formula & space group & system & theory & remark & result & observed \\
\hline
MnAl2Si & P42/mnm & - & DFT-r2SCAN & - & E$_f$ -0.15 eV per atom & - \\
SnGe$_2$As$_3$ & C2/m, #12 & temperature: 300 & r2SCAN+rVV10 & - & lattice thermal conductivity along the most conductive direction at 300 K (BTE, r2SCAN) 20.96 W/(m·K); κ$_L$ (avg., isotopically pure, 300 K, r2SCAN-BTE) 11.24 W/(m·K); four-phonon contribution to the total scattering rate of heat-carrying phonons at 300 K (BTE, r2SCAN) 7.0 %; Λ at κ$_{cum}$/κ$_L$ = 0.5 (r2SCAN phonon BTE, 300 K) 86.6 nm; BTE-calculated LTC along the a axis at 300 K using r2SCAN 4.13 W/(m·K); lattice thermal conductivity along the b axis at 300 K (BTE, r2SCAN) 20.96 W/(m·K) & - \\
L21 GaTiNi$_2$ & - & - & DFT-r2SCAN & - & volume per atom 12.4 Å^3/atom & volume 12.71 Å³/atom (diffraction) \\
Mg$_2$SrO$_3$ & P$\bar{3}$m1, #164 & - & a learned potential, on slabs that it relaxed and DFT didn't & - & area-weighted surface energy of the Wulff shape (MLIP-relaxed slabs, no DFT relaxation) 0.62 J m-2; area fraction of the dominant facet family in the Wulff shape (MLIP-relaxed slabs, no DFT relaxation) 90 %; Wulff shape flatness (MLIP-relaxed slabs, no DFT relaxation) 1; elongation of the Wulff construction from slabs optimized with a machine learning interatomic potential but not with DFT 1.057; ECS sphericity from MLFF-relaxed slabs without DFT relaxation 0.84 & - \\
NiPd4 & I4/mmm & - & DFT-r2SCAN & - & density ρ 11.36 g cm⁻³; energy relative to competing phases 2 meV atom⁻¹; atomization energy per atom 4.23 eV per atom; electronic DOS g(E$_F$) 0.95 per eV per atom & - \\
SnGeS3 & P21/c & - & HSE06+D3 & - & E$_f$ -0.46 eV per atom & - \\
Zn$_3$MgS$_4$ & P$\bar{4}$3m, #215 & - & QSGW with the vertex & - & vertex-corrected QSGW band gap 4.32 eV; minimum vertical gap E$_g$,dir at the vertex-corrected QSGW level 4.32 eV & Zn0.75Mg0.25S (alloy, P63mc): band gap 3.95 eV (film, 300 K, optical transmission) \\
scheelite-type yttrium vanadate & - & element: O, face: (1 1 2) & DFT-r2SCAN & - & O vacancy formation energy E$_{vac}$ at the surface 3.86 eV & - \\
Mo$_{15}$Y$_{16}$O$_{48}$Te & P$\bar{1}$, #2 & - & r2SCAN+U & - & K$_0$ 175 GPa & - \\
thortveitite-type Ca2As2O7 & C2/m & - & G0W0 from r2SCAN & - & calculated G0W0 band gap 6.98 eV & - \\
Tl$_2$P$_2$S$_6$ & Immm, #71 & anion: S & DFT-r2SCAN & - & energy change on hydrolysis to give H$_2$S -0.49 eV per H₂O & - \\
La$_8$Ge$_3$SbTe$_4$ & R$\bar{3}$m, #166 & - & r2SCAN+rVV10 & - & E$_f$ -1.56 eV per atom & - \\
(0001) Ga$_2$HgS$_2$ surface & R$\bar{3}$m, #166 & - & r2SCAN+rVV10 & - & electron affinity at the semilocal level 4.08 eV; ionization energy (IE) calculated with a semilocal XC functional 5.56 eV & - \\
magnesium metastannate & R3c, #161 & - & DD-r2SCANH with spin-orbit coupling & - & excess of the smallest direct bandgap over the fundamental bandgap at the DD-r2SCANH level 0.11 eV & - \\
AlNi$_6$Mn & P4/mmm, #123 & - & DFT-r2SCAN & - & E$_f$ -0.30 eV per atom & - \\
(110) AlInCdO$_4$ surface & Imma, #74 & - & DFT-r2SCAN & with the H2O split & E$_{ads}$(H$_2$O) on a metal or metalloid ion -1.02 eV; relative energy of adsorption ΔE$_{ad}$(H$_2$O) − ΔE$_{ad}$(NH$_3$) at a surface metal or metalloid ion -0.07 eV & - \\
baddeleyite-type niobium(V) oxynitride & P2$_1$/c, #14 & - & DFT-HSE06 & - & calculated direct band gap 2.88 eV; calculated band gap with SOC 2.76 eV & NbON (P21/c): optical gap 2.1 eV (at an unstated temperature, on a film), band gap 2.1 eV (film) \\
Zn$_7$CaTe$_8$O$_{32}$ & C2, #5 & - & r2SCANh & - & total magnetic moment per atom 0.00 μB/atom & - \\
(001) Zn$_{11}$Ca surface & I4$_1$/amd, #141 & - & DFT-r2SCAN & - & E$_{surf}$ 1.13 J m-2 & - \\
Pt$_5$Y & P6/mmm, #191 & - & DFT-r2SCAN & - & total magnetic moment per atom 0.00 μB/atom & - \\
V$_2$PdO$_6$ & C2/c, #15 & - & DFT-r2SCAN & - & volume per atom 13.9 Å^3/atom & - \\
anatase (titanium(IV) oxide) & - & - & r2SCAN+rVV10 & - & K$_0$ 201 GPa & bulk modulus 179 GPa (anatase) \\
defect chalcopyrite mercury indium selenide & - & neutral vacant Se site, Se-rich conditions & r2SCAN+rVV10 & - & formation energy 2.00 eV & - \\
CdHgMg$_2$S$_4$ & I$\bar{4}$2m, #121 & - & DFT-r2SCAN & - & calculated direct band gap 2.03 eV & - \\